Computed values

We ran DFT (LDA) on ReWS2Te2 (#6) (remark: doubtful: it includes the strain energy of another functional's geometry) and found that its enthalpy of formation is -0.4 eV per atom. We ran PET-OMAD-S (machine-learned potential) on PbCsI3 (#221) (in the CsPbBr3 lattice) and found that its incompressibility is 38 GPa. Experiment gives unstrained PbCsI3 (Pnma) a bulk modulus of 14 GPa (powder, synchrotron XRD in a diamond anvil cell).